Within DSH+SOC, LiBi4Nb3O14 (C2/c, #15) (+1.5% shear deformation between [001] and [010]) is found to have a computed E_g of 4.46 eV. When unstrained LiBi4Nb3O14 (C2/c) is measured, the band gap is 3.0 eV (UV-visible spectra).

MnCu5Al (P4/mmm, #123) was studied in SevenNet-l3i5 (machine-learned potential) (remark: not the ground state), where its volume equals 13.4 Å³ per atom.

Pt5Pd (P4/mmm, #123) was studied in EAM (force field), where its elastic constant C44 equals 78.91 GPa, its Poisson's ratio (Hill) equals 0.394, its longitudinal sound velocity v_l (polycrystalline) equals 4.247 km s⁻¹, its transverse sound velocity v_t of the polycrystalline aggregate equals 1.780 km s⁻¹ and its Debye temperature Θ_D from the average sound velocity equals 243.2 K.

Within PET-OMAD-S (machine-learned potential), Ca3Cu2Cd2P4 (P-3m1) is found to have a formation energy from the elements of -0.74 eV/atom.

Within PBEsol, magnesium metasilicate post-perovskite is found to have a formation energy from the elements of -2.74 eV/atom. In experiments on MgSiO3 (phase not stated), the formation enthalpy is -1548 kJ/mol (298 K).

Within r2SCAN+rVV10, Sr2WAgO6 (C2/m) (+3.6% uniaxial strain along [001]) is found to have a density of states within about 0.2 eV of the Fermi energy of 0.304 states/eV per atom.

Pd5PbAs (P4/mmm, #123) (under biaxial strain of -2.4% in the (001) plane, other dimensions fixed) was studied in AM05 (remark: doubtful), where its density of states within about 0.2 eV of the Fermi energy equals 0.381 states/eV per atom.

Within r2SCAN, ordered GaTe0.5Se0.5 (Ima2, #46) (+1.5% biaxial strain parallel to (001)) is found to have a total energy per atom referenced to zero strain of 1.913 meV/atom and an average in-plane stress (tensile positive) of 0.733 GPa.

Within r2SCAN+D3(BJ), C26H26Br2N2S3 (P-1) (remark: doubtful: it includes the strain energy of another functional's geometry) is found to have a formation energy from the elements of -0.06 eV/atom.

CsLiHgTe2 (I-4m2, #119) was studied in r2SCAN, where its volume equals 34.3 Å³ per atom.

PbHg3S4 (P-43m, #215) was studied in MACE-MPA-0 (machine-learned potential), where its volume equals 29.3 Å³ per atom.

Ga3Al2P4Sb (R3m, #160) (-2.25% biaxial strain parallel to (11-20)) was studied in LAK, where its volume equals 21.9 Å³ per atom.

Within r2SCAN, CdPbSeTe (P4/nmm, #129) is found to have a formation energy from the elements of -0.50 eV/atom.

Within SevenNet-l3i5 (machine-learned potential), CuZnS2O8 (C2/m, #12) (+0.75% biaxial strain parallel to (001)) is found to have a total energy per atom referenced to zero strain of 0.548 meV/atom and an average in-plane stress (tensile positive) of 0.995 GPa.

TiW5Al2 (P-4m2, #115) was studied in r2SCAN, where its formation energy from the elements equals -0.14 eV/atom.

Within r2SCAN+D3(BJ), Ga3AlPAs3 (P3m1, #156) (+2% biaxial strain parallel to (10-10)) is found to have an orientationally averaged effective hole mass (harmonic average) of 0.191 m_0.

TiPd6Ge6 (P6/mmm) was studied in r2SCAN, where its formation energy from the elements equals -0.29 eV/atom.

Within r2SCAN, Zr3Ni4Zn2 (C2/m, #12) is found to have a crystallographic density D_x of 7.767 g cm⁻³, an average nearest-neighbour interatomic distance of 2.492 Å, a unit cell dimension a of 7.998 Å, a length of lattice vector b of 4.416 Å, a lattice parameter c of 7.933 Å and a cell angle beta (conventional cell) of 102.7 degrees.

FeMnSb2O8 (Cmmm, #65) was studied in PBEsol, where its density of states within about 0.4 eV of the Fermi energy equals 0.311 states/eV per atom, its spin polarization ratio near the Fermi energy equals -45.05 % and its largest atomic spin magnetic moment equals 3.770 μB.

Within LDA, Ga3AlPBi3 (Pmm2, #25) is found to have a volume of 27.5 Å³ per atom.

Within WC, calcium metaniobate (P4/mmm, #123) (remark: doubtful: it includes the strain energy of another functional's geometry) is found to have a formation energy from the elements of -2.88 eV/atom. As measured, CaNb2O6 (Pbcn) has a formation enthalpy of -2675.2 kJ/mol (298 K).

HfTa2SnSe8 (P2/m, #10) was studied in HSE06, where its computed E_g equals 0.00 eV.

Within MACE-MPA-0 (machine-learned potential), ScNbCo4 (F-43m, #216) is found to have a longitudinal sound velocity v_l (polycrystalline) of 5.653 km s⁻¹, a transverse sound velocity v_t of the polycrystalline aggregate of 2.774 km s⁻¹ and a Debye temperature Θ_D from the average sound velocity of 392.4 K.

InGaAl8As4Sb6 (Pm, #6) was studied in r2SCAN, where its optical transition energy (median) equals 4.113 eV.

osmium tetraphosphide (C222_1, #20) was studied in r2SCAN+rVV10, where its conduction-band effective mass equals 0.34 m_0.

Cu3Pt3NiSn (Amm2, #38) was studied in r2SCAN, where its volume equals 14.0 Å³ per atom.

Within PBEsol, Cs2LiOsC6N6 (Fm-3m, #225) is found to have a density of states within about 0.4 eV of the Fermi energy of 0.349 states/eV per atom, a spin polarization ratio near the Fermi energy of -34.83 % and a largest atomic spin magnetic moment of 0.613 μB.

Within MACE-MPA-0 (machine-learned potential), orthorhombic nickel monosilicide (Pnma, #62) is found to have a volume of 12.1 Å³ per atom. In the lab, it shows a volume of 12.09 Å³/atom (diffraction).

K2AgCuTe2 (P-6m2, #187) was studied in r2SCAN, where its orientationally averaged effective hole mass (harmonic average) equals 0.192 m_0, its polycrystalline shear modulus in the Voigt-Reuss-Hill approximation equals 17.38 GPa, its E_VRH equals 43.42 GPa, its elastic constant C11 equals 79.46 GPa and its elastic constant C12 equals 34.58 GPa.

Within HISS, TaSe5 (Cmcm, #63) is found to have a density of states within about 0.4 eV of the Fermi energy of 0.256 states/eV per atom.

Pt6CdAl (P4/mmm) was studied in r2SCAN, where its crystallographic density D_x equals 17.61 g cm⁻³, its average nearest-neighbour interatomic distance equals 2.740 Å, its unit cell dimension a equals 3.954 Å, its lattice parameter c equals 7.897 Å and its ⟨d_NN⟩ (Cd site, 12-fold coordination) equals 2.845 Å.

Hf2Ge (I4/mcm, #140) (under biaxial strain of +1.6% in the (110) plane, other dimensions fixed) was studied in PBEsol (remark: doubtful), where its density of states within about 0.2 eV of the Fermi energy equals 0.418 states/eV per atom.